Computed values

We ran AM05 on tetragonal HfMnPt2 intermetallic (space group I4/mmm, tetragonal) and found that its magnetic moment is 0.92 μB per atom. We ran r2SCAN+rVV10 on tetragonal SrCr2C2 (strontium chromium carbide) (space group I4/mmm, tetragonal) (+0.5% biaxial strain in the (001) plane) and found that its magnetic moment is 0.79 μB per atom. When cubic MnCo3 intermetallic (space group Pm-3m, cubic) is calculated with LDA+SOC, the magnetic moment is 1.17 μB per atom. In the lab, Co0.75Mn0.25 (alloy, Fm-3m) shows a saturation moment per atom of 0.5 μB (magnetisation). When rhombohedral VCl3 (vanadium chloride) (space group R-3c, rhombohedral) is calculated with DFT (PBEsol), the magnetic moment is 0.50 μB per atom. We ran DFT (PBEsol) on monoclinic Co5Ir intermetallic (space group C2/m, monoclinic) and found that its magnetic moment is 1.34 μB per atom. We ran r2SCAN meta-GGA on tetragonal Pd5Co intermetallic (space group P4/mmm, tetragonal) (on the lattice of Rh5Co) and found that its magnetic moment is 0.00 μB per atom. When CdMn4Se4Te (space group Cm) is calculated with HISS (remark: not the ground state), the magnetic moment is 2.00 μB per atom. When monoclinic HfMnAu4 intermetallic (space group C2/m, monoclinic) is calculated with LDA (VWN), the magnetic moment is 0.70 μB per atom.